DFT results

(11-20)-oriented Ga1 Ir2 Pb1 surface (P-6m2), 7.9 Å thick film by DFT-PBE -> surface energy γ 1.2 J/m²
C54-titanium disilicide by DFT-PBE -> DOS within ~0.2 eV of E_F 0.371 states/eV per atom
HfSi2 (Fddd) by PET-MAD-S 1.6 (machine-learned potential) -> V/N 16 Å^3/atom; vs lab value: HfSi2 (Cmcm): volume 16.23 Å³/atom (diffraction)
In4SbAs2P (P-42m) by HSE03 (remark: doubtful: it includes the strain energy of another functional's geometry) -> ΔH_mix relative to In₄As₃P (P-43m) and In₄Sb₃P (P-43m) 14.25 meV atom⁻¹
CrFeTe2 (P-3m1), (10-10) surface, 6.9 Å film by SevenNet-l3i5 (machine-learned potential) -> surface energy γ 0.4 J/m²
LiPt6Cd (P4/mmm), Ni substituting for Cd, 1 in 4 by PET-OMat-S (machine-learned potential) -> substitution energy 0.5 eV
Ti2Pt2GeSi (P-4m2) by DFT-PBE -> calculated largest energy gap near the Fermi level 0.910 eV, calculated energy gap between occupied and unoccupied states 0.910 eV
ordered Sn₀.₂₅Si₀.₅Ge₀.₂₅ (Fmm2) by DFT-PBEsol -> transverse sound velocity v_t of the polycrystalline aggregate 2.808 km/s, Θ_D (elastic) 317.6 K
Se4 Sn1 Ti1 (C2/m), two-dimensional crystal, 1 monolayer by vdW-DF-cx -> DOS within ~0.2 eV of E_F 0.210 states/eV per atom
Mo3 S2 Se1 Te3, two-dimensional crystal by DFT-HSE06 (remark: doubtful) -> ionization potential 5.8 eV
Al2 Ga1 In1 O6 (R3) by DFT-PBE -> static dielectric constant ε_0 14
(001)-oriented ordered Ge₀.₅Si₀.₅O₂ surface (P2₁/c), 7.1 Å thick film by HSE06@PBE -> calculated E_gap 4.9 eV
Bi1 Sb3 Se1 Te5 (R3m) by PBE+D3(BJ) -> cell parameter a 4.261 angstrom, c-axis lattice parameter 59.33 angstrom
O6 Ru1 Sn1 Sr2 (I4/m), N_O defect (4-fold site), x_N = 8.33% by DFT-PBE (remark: not the ground state) -> DOS within ~0.4 eV of E_F 0.417 states/eV per atom, largest local magnetic moment (spin contribution) 1.470 Bohr magnetons
SiP (silicon phosphide), two-dimensional crystal by DFT-PBE -> EA 3.9 eV
(010)-oriented ordered PdGe₀.₅Si₀.₅ surface (Pmc2₁), 6.3 Å thick film by DFT-PBE -> surface energy γ 1.4 J/m²